TiReS4 (P-6m2), under 1 GPa pressure by rVV10 → density of states within about 0.2 eV of the Fermi level 0.736 states/eV per atom
SrPbTi2O6 (Pmm2), +3.6% [010] uniaxial strain, lateral dimensions fixed by PBE (remark: doubtful) → mean electron effective mass 1.00 m_e
Ta2Se5 (Cmmm) by RPBE → density of states within about 0.2 eV of the Fermi level 0.592 states/eV per atom
Ba2SrZr3O9 (Cmmm) by r²SCAN → calculated band gap 3.8 eV
bcc elemental iron by rev-vdW-DF2 → elastic constant C12 164.0 GPa, elastic constant C44 114.6 GPa, largest spin moment on one atom 2.114 μB, Poisson's ratio (Hill average) 0.305, longitudinal speed of sound in a polycrystal 6.367 km/s, transverse speed of sound in a polycrystal 3.375 km/s; vs lab value: C12 140 GPa (α, 298 K), C44 116 GPa (bcc, 250 K), ordered moment 2.2 μB (for Fe, neutron scattering), Poisson's ratio 0.291 (bcc), longitudinal speed of sound 6 km/s (298 K, isotropic average from elastic moduli), transverse speed of sound 3240 m/s, or 3.24 km/s (293 K)
Be2Ta (Fd-3m) by r²SCAN → volume 11 Å³/atom
alpha-hexaboron monoxide by r²SCAN → mean electron effective mass 0.33 m_e
Li2AuP (P63/mmc), +2.4% biaxial strain in the (0001) plane, other dimensions held by PBEsol → density of states within about 0.2 eV of the Fermi level 0.074 states/eV per atom, energy relative to the unstrained cell 12.17 meV/atom, mean in-plane stress, positive in tension 5.056 GPa
WAl3N4 (P-6m2) by PBE → density 7.277 g/cm³, mean distance to the nearest neighbour 2.064 Å, lattice constant a 2.847 Å, lattice constant c 10.43 Å, mean distance from the Al site to its 6 nearest neighbours 2.052 Å
Pb2ZnSeTe2 (I4mm), on the lattice of Pb2CdSeTe2 by r²SCAN (remark: doubtful) → density of states within about 0.2 eV of the Fermi level 0.071 states/eV per atom
ordered AlTe0.5Se0.25S0.25 (P3m1), (0001) plane strained biaxially by +3%, remaining dimensions unchanged by B3PW91 → calculated smallest direct gap 2.054 eV
C-type lutetium disilicate by PBEsol → mean distance from the Lu site to its 6 nearest neighbours 2.216 Å
Ga2ScAlO6 (P1), +1.5% biaxial strain in the (100) plane by PBEsol → volume 11 Å³/atom
ordered In0.25Sc0.25Al0.5N (P3m1), -1% biaxial strain parallel to (10-10) by rVV10 → volume 13 Å³/atom
AuGaO2 (P4mm) by PBE+D3(BJ) (remark: doubtful) → density of states within about 0.2 eV of the Fermi level 0.330 states/eV per atom
ordered Hf0.25Zr0.25Ti0.5O2 (Cm), -3% [010] uniaxial strain, lateral dimensions fixed by PBEsol (remark: without LO-TO splitting) → highest zone-center phonon frequency 868 cm-1
B2 PtAl (Pm-3m), +0.75% biaxial strain parallel to (001) by PET-OMAD-S (machine-learned potential) → energy relative to the unstrained cell -0.504 meV/atom, mean in-plane stress, positive in tension -0.986 GPa
YRu2Si2 (I4/mmm), under 8 GPa pressure by PBEsol → lowest optical phonon at the zone centre (negative if imaginary) 156.9 cm⁻¹
ZnS (P63mc) by Stillinger-Weber (force field) → volume 20 Å³/atom; vs lab value: volume 19.78 Å³/atom (16-layer polytype, diffraction)
disilicon dinitride oxide (Si2N2O) (Cmc21), -2.4% biaxial strain parallel to (001) by r²SCAN → volume 11 Å³/atom; vs lab value: unstrained Si2N2O (Cmc21): volume 11.81 Å³/atom (diffraction)
AgAu2In (F-43m) by PET-MAD-S 1.6 (machine-learned potential) → volume 19 Å³/atom
PtNi3Si4 (R3), uniaxial strain ε = +1.6% along [0001] by LDA → density of states within about 0.2 eV of the Fermi level 0.381 states/eV per atom
HfSiC2 (P63mc), on the lattice of TiSiC2 by PBE → lowest optical phonon at the zone centre (negative if imaginary) -44.90 cm⁻¹
Zr2VN (P63/mmc) by PBEsol → density 6.629 g/cm³, mean distance to the nearest neighbour 2.419 Å, lattice constant a 3.157 Å, lattice constant c 14.36 Å, mean distance from the V site to its 12 nearest neighbours 3.029 Å